DFT results

In4PAs3 (Cm) by SevenNet-l3i5 (machine-learned potential) -> cell volume per atom 28.8 Å^3/atom
RuCuAl (Imma) by PET-OMat-S (machine-learned potential) -> cell volume per atom 14.2 Å^3/atom
silver indium ditelluride (#122) by MACE-MPA-0+D3(BJ) (machine-learned potential) -> cell volume per atom 33.5 Å^3/atom [measured: volume 33.02 Å³/atom (diffraction)]
InGa3Sb4 (#156) by r²SCAN -> cell volume per atom 30.4 Å^3/atom
CsCl-type YRh by SevenNet-0 (machine-learned potential) -> cell volume per atom 20.4 Å^3/atom [measured: volume 19.77 Å³/atom (diffraction)]
NbMoO5 (I4mm) by optB88-vdW -> cell volume per atom 18.5 Å^3/atom
MnCoPd2 (Pmmm), +0.5% uniaxial strain along [001] by AM05 -> cell volume per atom 13.3 Å^3/atom
Ba3PbTa2O9 (#194) by r²SCAN -> cell volume per atom 16.9 Å^3/atom
10H-zinc monosulfide by GGA-PBE -> cell volume per atom 20.0 Å^3/atom [measured: volume 19.76 Å³/atom (10-layer polytype, diffraction)]
In2PN (#115) by r²SCAN+D3(BJ)-ATM -> cell volume per atom 20.0 Å^3/atom
Cd3SSeTe (#156) by Stillinger-Weber (force field) -> cell volume per atom 28.6 Å^3/atom
LiMg2Zn (Fm-3m) by PET-OMAD-S (machine-learned potential) -> cell volume per atom 17.6 Å^3/atom
YScSi2O7 (#5), uniaxial [100] strain of -1% by PET-MAD-S 1.6 (machine-learned potential) -> cell volume per atom 12.1 Å^3/atom
Co2GeSi (#31) by GGA-PBEsol -> cell volume per atom 12.0 Å^3/atom
CaLi2Si2 (#139), 6 GPa by LDA -> cell volume per atom 16.3 Å^3/atom
TbFeAl2B3 (#186) by GGA-PBE -> cell volume per atom 14.1 Å^3/atom
defect chalcopyrite zinc gallium sulfide by PET-OMAD-S+D3(BJ) (machine-learned potential) -> cell volume per atom 19.6 Å^3/atom
AlB2N3 (#8), 6 GPa by rev-vdW-DF2 -> cell volume per atom 8.7 Å^3/atom
Ru4Pb3Si (#146) by SCAN -> cell volume per atom 17.4 Å^3/atom
CaGa2SnO6 (#148), 3 GPa by MACE-MPA-0+D3(BJ) (machine-learned potential) -> cell volume per atom 12.8 Å^3/atom
Al2PN (P-4m2) by GGA-PBEsol -> cell volume per atom 14.9 Å^3/atom
HgTe (F-43m), at 3 GPa by PET-OMat-S (machine-learned potential) -> cell volume per atom 34.3 Å^3/atom [measured: HgTe (F-43m) at ambient pressure: volume 33.50 Å³/atom (diffraction)]
SrCu2O2 (#141) by PET-OMat-S (machine-learned potential) -> cell volume per atom 15.0 Å^3/atom
WNiSi2 (#123) by MACE-MPA-0 (machine-learned potential) -> cell volume per atom 12.8 Å^3/atom
cadmium(II) selenide (#225), uniaxial [111] strain of +2.4% by PET-OMat-S (machine-learned potential) -> cell volume per atom 24.0 Å^3/atom [measured: unstrained CdSe (P63mc): volume 28.05 Å³/atom (diffraction)]
CuInC2O6 (R-3), +1.5% biaxial strain in the (0001) plane by PBEsol+D3(BJ) -> cell volume per atom 10.3 Å^3/atom
Y3Sc2InN6 (#8), -1% biaxial strain parallel to (001) by GGA-PBEsol -> cell volume per atom 12.8 Å^3/atom
ZrSc3N4 (Pm-3m) by r²SCAN -> cell volume per atom 11.5 Å^3/atom
LaGa3 (#221) by GGA-PBEsol -> cell volume per atom 21.2 Å^3/atom
InGaP2 (#31), uniaxial [100] strain of +1% by MACE-MPA-0+D3(BJ) (machine-learned potential) -> cell volume per atom 23.1 Å^3/atom
TaMoW2 (Pmmm) by r²SCAN -> cell volume per atom 16.3 Å^3/atom
NbMoN2 (P-3m1), at 10 GPa by PET-OMAD-S (machine-learned potential) -> cell volume per atom 9.9 Å^3/atom